Experimentally, unstrained SrTiO3 (I4/mcm) has a volume of 11.84 Å³/atom (diffraction). rigid-ion Morse (force field) gives tetragonal SrTiO3 (I4/mcm) (+1% strain applied along the [001] axis) (remark: doubtful) a V/N of 12.1 Å³ per atom.

r2SCAN meta-GGA gives RuRh (C2) (under 16 GPa) a lattice parameter along the a axis of 7.997 angstrom, a cell length b of 4.617 angstrom, a lattice constant c of 4.998 angstrom, a density of 12.99 g/cc, a nearest-neighbor distance averaged over all atoms of 2.610 angstrom and a shortest center-to-vertex distance in the Ru coordination polyhedron of 2.607 angstrom.

r2SCAN+rVV10 predicts that Ti4Co5Pt (P4/mmm) ((001) biaxial strain, ε = +3%) has an electronic DOS in a window of about ±0.2 eV centered on the Fermi energy of 1.019 states/eV per atom.

In experiments on BaTiO3 (Pm-3m), the band gap is 3.41 eV (thermal gap from high-temperature equilibrium conductivity (above 600 C), conductivity minimum vs PO2). HSE06 hybrid DFT predicts that cubic perovskite BaTiO3 (Pmmm initial structure) has a calculated bandgap of 3.03 eV.

DFT (PBEsol) gives BaAl2ZrO6 (P4/mmm) a lattice parameter along the a axis of 3.734 angstrom, a lattice constant c of 7.447 angstrom, a density of 6.054 g/cc and a nearest-neighbor distance averaged over all atoms of 1.995 angstrom.

r2SCAN meta-GGA predicts that Ru2CoNiSi8 (Cm) (-2% strain applied along the [001] axis) has a maximum distance from Ni to its first-shell neighbors of 2.386 angstrom and a mean strain normal to the load axis of 0.739 %.

SevenNet-l3i5 (machine-learned potential) predicts that TiIrRu2Si4 (Pm) has a G_H of 50.65 GPa, a VRH-averaged elastic modulus E of 139.7 GPa, a Poisson's ratio (Hill) of 0.380, a polycrystalline longitudinal sound velocity of 5.554 km/s, a polycrystalline transverse sound velocity of 2.448 km/s and an elastic Debye temperature θ_D of 344.5 K.

DFT-LDA predicts that NaTlF4 (R-3m) has an elastic stiffness constant C33 of 92.44 GPa, an elastic stiffness constant C44 of 31.51 GPa, a Poisson's ratio (Hill) of 0.328, a polycrystalline longitudinal sound velocity of 4.095 km/s, a polycrystalline transverse sound velocity of 2.073 km/s and an elastic Debye temperature θ_D of 296.2 K.

GFN1-xTB (tight binding) gives Mo3ReS8 (Imm2) (-2.4% strain applied along the [100] axis) (remark: doubtful: it relaxed to a cell whose proportions differ from the given one's by over 8%) a V/N of 17.5 Å³ per atom.

DFT (PBEsol) gives Ca2NBr (R-3m) (+2.25% biaxial strain in the (0001) plane, other dimensions held) a strain-induced change in total energy of 9.766 meV per atom and a half-trace of the in-plane stress tensor (compression negative) of 3.354 GPa.

rev-vdW-DF2 gives MgGeSn4O6 (P4mm) (under 1.5 GPa) an electron effective mass m* of 0.32 m0.

HSE06 hybrid DFT gives Ti2N2S (Cmc2_1) a calculated direct gap E_g,dir of 2.303 eV.

As measured, unstrained Si (4-layer polytype, P63/mmc) has a highest zone-centre phonon of 516 cm⁻¹ (powder, Raman at room temperature). PW91 predicts that hexagonal diamond Si (-1% strain applied along the [1-100] axis) (remark: without LO-TO splitting) has a highest optical phonon frequency at Γ of 503 cm^-1.

PET-MAD-S 1.6 (machine-learned potential) predicts that In3SbTe6 (R3m) (remark: doubtful: it includes the strain energy of another functional's geometry) has a ΔH_f of -0.32 eV atom⁻¹.

HSE06 hybrid DFT predicts that SrCaSn2O6 (Fm-3m) (under 5 GPa) has a calculated bandgap of 3.82 eV.

PET-OMAD-S (machine-learned potential) predicts that ZrPt3Si3Ge (Pm) ((001) biaxial strain, ε = +2%) has a V/N of 15.9 Å³ per atom.